Relaxed structures from a DFT study of Pb on Ta's site in LiTaO3 (R3c)

They can include metastable forms and reference structures, such as a clean host or a free molecule. Learned potentials proposed many of the starting structures, and made any amorphous part.

A periodic cell (Li16O48PbTa15, charge -3), relaxed in DD-RSH-CAM with forces of up to 0.18 eV/Å left:
80
Lattice="5.1374 -8.8982 0 -5.1374 -8.8982 0 -5.1374 -2.9661 -9.201" pbc="T T T"
Li 0.002 -11.864 -8.971
Ta -5.14 -14.832 -8.489
Ta -7.691 -10.359 -8.497
Ta -2.598 -10.381 -8.496
Ta -5.124 -5.956 -8.496
O -4.196 -19.332 -7.721
O -1.712 -11.762 -7.713
O -4.364 -4.5 -7.718
O -4.14 -16.141 -7.539
O -1.643 -15.08 -7.526
O -6.77 -15.039 -7.54
O -4.5 -13.306 -7.546
O -6.671 -11.678 -7.523
O -4.218 -10.59 -7.528
O -7.065 -8.847 -7.529
O -1.961 -8.832 -7.53
O -4.132 -7.257 -7.523
Li -2.5 -13.345 -6.87
Li -0.03 -8.96 -6.873
Li -5.14 -8.899 -6.925
Li -2.602 -4.394 -6.868
Ta -2.614 -16.294 -6.174
Ta -5.13 -11.916 -6.177
Ta -2.533 -7.387 -6.174
Pb 0.001 -11.868 -6.006
O -3.205 -5.857 -5.252
O -3.597 -17.645 -5.25
O -3.348 -14.891 -5.187
O -1.218 -13.621 -5.171
O -5.981 -13.246 -5.188
O -3.472 -12.089 -5.247
O -5.699 -10.353 -5.213
O -0.909 -9.942 -5.163
O -3.589 -8.66 -5.207
O -6.118 -7.679 -5.209
O -0.952 -7.458 -5.182
O -3.011 -3.14 -5.164
Li -2.644 -10.371 -4.589
Li -7.658 -10.317 -4.591
Li -5.105 -6.002 -4.588
Li -0.003 -5.93 -4.464
Ta -2.539 -13.387 -3.893
Ta -5.14 -8.9 -3.908
Ta -0.047 -8.904 -3.894
Ta -2.553 -4.405 -3.891
O 0.915 -13.542 -2.981
O -1.914 -11.817 -2.978
O 0.999 -10.231 -2.974
O -4.542 -7.356 -2.953
O -1.629 -18.05 -2.949
O -4.239 -13.581 -2.938
O -4.103 -10.182 -2.948
O 0.636 -7.34 -2.93
O -1.531 -5.777 -2.935
O -1.622 -14.66 -2.786
O -1.609 -9.063 -2.786
O -1.901 -2.972 -2.786
Li -0.001 -11.866 -2.292
Li -2.537 -7.363 -2.237
Li 2.511 -7.416 -2.238
Li 0.031 -3.015 -2.24
Ta -0.004 -14.841 -1.59
Ta -2.57 -10.374 -1.592
Ta 2.574 -10.385 -1.59
Ta 0.001 -5.934 -1.64
O -3.584 -11.735 -0.715
O 1.908 -8.823 -0.716
O -1.006 -7.233 -0.653
O 1.628 -6.15 -0.65
O -3.456 -6.133 -0.717
O -0.986 -16.108 -0.616
O -0.59 -13.299 -0.622
O 1.543 -11.661 -0.617
O -0.948 -10.631 -0.617
O -3.18 -8.886 -0.618
O -0.621 -4.415 -0.647
O -0.97 -1.701 -0.612
Li -0.018 -8.868 -0.012
Li 2.554 -4.483 -0.01
Li -2.528 -4.448 -0.006

A periodic cell (Li16O48PbTa15, net moment 1 μB), relaxed in DD-RSH-CAM with forces of up to 0.21 eV/Å left:
80
Lattice="5.1374 -8.8982 0 -5.1374 -8.8982 0 -5.1374 -2.9661 -9.201" pbc="T T T"
Li -5.126 -11.887 -9.187
Li -2.578 -7.434 -9.188
Ta -5.158 -14.844 -8.491
Ta -7.687 -10.366 -8.489
Ta -2.588 -10.371 -8.487
Ta -5.119 -5.943 -8.486
O -4.218 -19.335 -7.63
O -1.635 -11.744 -7.573
O -4.422 -4.427 -7.599
O -4.102 -16.083 -7.502
O -6.766 -15.069 -7.519
O -1.597 -15.013 -7.484
O -4.554 -13.283 -7.545
O -6.712 -11.649 -7.485
O -4.203 -10.611 -7.511
O -1.955 -8.858 -7.523
O -7.068 -8.82 -7.538
O -4.117 -7.238 -7.514
Li -2.665 -13.363 -7.078
Li -5.123 -8.9 -6.895
Li -0.018 -8.831 -6.873
Li -2.55 -4.453 -6.863
Pb 0.05 -11.792 -6.271
Ta -2.55 -16.322 -6.185
Ta -5.127 -11.886 -6.171
Ta -2.563 -7.421 -6.172
O -3.574 -17.582 -5.213
O -3.12 -14.757 -5.21
O -6.106 -13.178 -5.196
O -3.475 -12.123 -5.227
O -5.728 -10.349 -5.208
O -0.706 -10.231 -5.163
O -3.576 -8.705 -5.203
O -6.065 -7.666 -5.217
O -0.935 -7.615 -5.219
O -3.165 -5.89 -5.218
O -3.362 -3.164 -5.172
O -0.907 -13.386 -5.08
Li -2.568 -10.394 -4.593
Li 2.583 -10.373 -4.568
Li -0.029 -5.964 -4.576
Li -5.032 -6.082 -4.535
Ta -5.143 -8.927 -3.882
Ta -0.018 -8.91 -3.88
Ta -2.583 -4.425 -3.881
Ta -2.66 -13.371 -3.803
O -1.938 -11.829 -2.95
O -1.625 -18.042 -2.92
O 0.904 -13.579 -2.948
O -4.258 -13.536 -2.888
O -4.113 -10.195 -2.913
O 1.018 -10.181 -2.912
O -1.624 -9.103 -2.875
O -4.552 -7.36 -2.94
O 0.606 -7.334 -2.934
O -1.57 -5.749 -2.897
O -1.945 -2.939 -2.872
O -1.627 -14.633 -2.832
Li -0.001 -11.861 -2.284
Li -2.59 -7.401 -2.297
Li 2.537 -7.429 -2.263
Li -0.031 -2.947 -2.224
Ta -0.004 -14.847 -1.574
Ta -2.569 -10.375 -1.581
Ta 2.569 -10.387 -1.576
Ta -0.036 -5.952 -1.583
O -3.484 -6.154 -0.669
O -1.015 -16.128 -0.617
O -0.6 -13.307 -0.608
O -3.579 -11.694 -0.646
O 1.554 -11.67 -0.606
O -0.941 -10.625 -0.625
O -3.171 -8.86 -0.613
O 1.95 -8.848 -0.634
O -1.011 -7.254 -0.613
O 1.605 -6.172 -0.616
O -0.619 -4.418 -0.598
O -0.939 -1.723 -0.622
Li -5.142 -8.908 -0.028
Li -2.567 -4.444 -0.011

A periodic cell (Li16O48PbTa15, charge +2, net moment 1 μB), relaxed in DD-RSH-CAM:
80
Lattice="5.1374 -8.8982 0 -5.1374 -8.8982 0 -5.1374 -2.9661 -9.201" pbc="T T T"
Li -2.708 -16.413 -9.138
Li -7.661 -16.165 -9.132
Li -5.131 -11.889 -9.115
Ta -2.641 -10.22 -8.651
Ta -5.283 -6.191 -8.704
Ta -5.091 -14.827 -8.462
Ta -7.703 -10.425 -8.413
O -0.516 -12.415 -8.12
O -1.618 -11.917 -7.627
O -4.089 -16.14 -7.513
O -6.727 -15.073 -7.509
O -1.603 -15.048 -7.506
O -4.473 -13.33 -7.489
O -6.62 -11.688 -7.497
O -4.086 -10.671 -7.515
O -7.065 -8.867 -7.496
O -1.944 -8.872 -7.517
O -4.12 -7.14 -7.53
O -4.135 -19.48 -7.375
Li -5.137 -17.77 -6.934
Li -5.13 -8.914 -6.832
Li -2.553 -13.498 -6.715
Li -7.351 -13.363 -6.674
Ta -2.559 -16.351 -6.163
Ta -5.047 -11.883 -6.159
Ta -2.547 -7.392 -6.18
Pb 0.109 -11.753 -5.851
O -3.168 -5.852 -5.254
O -3.594 -17.612 -5.198
O -3.15 -14.807 -5.191
O -0.993 -13.3 -5.191
O -6.036 -13.198 -5.192
O -3.44 -12.102 -5.178
O -5.667 -10.35 -5.216
O -0.851 -10.146 -5.152
O -3.577 -8.676 -5.224
O -6.069 -7.662 -5.196
O -0.943 -7.574 -5.17
O -3.172 -3.198 -5.222
Li -5.072 -14.825 -4.739
Li -7.572 -10.373 -4.609
Li -2.653 -10.368 -4.56
Li -5.124 -5.957 -4.608
Ta -5.1 -8.889 -3.899
Ta -0.046 -8.899 -3.885
Ta -2.526 -4.477 -3.855
Ta -2.561 -13.368 -3.823
O 0.996 -10.241 -2.974
O -1.59 -18.071 -2.929
O -1.546 -14.657 -2.87
O -4.194 -13.575 -2.872
O 0.976 -13.59 -2.914
O -1.947 -11.836 -2.852
O -4.082 -10.159 -2.886
O -4.526 -7.399 -2.864
O 0.711 -7.399 -2.886
O -1.539 -5.837 -2.907
O -1.926 -2.972 -2.909
O -1.591 -9.076 -2.8
Li -2.467 -16.373 -2.483
Li -5.146 -11.798 -2.485
Li -0.019 -11.892 -2.185
Li -2.625 -7.466 -2.192
Ta -0.036 -6.085 -1.703
Ta 0.024 -14.81 -1.568
Ta 2.513 -10.407 -1.636
Ta -2.528 -10.376 -1.542
O -0.952 -1.87 -0.755
Li -5.128 -8.898 -0.731
O 2.004 -8.862 -0.653
O -1.004 -16.128 -0.608
O -0.594 -13.302 -0.603
O 1.538 -11.696 -0.635
O -0.921 -10.617 -0.575
O -3.172 -8.853 -0.575
O -0.979 -7.258 -0.588
O -3.517 -6.205 -0.574
O 1.605 -6.073 -0.587
O -0.72 -4.553 -0.594
O -3.611 -11.581 -0.49
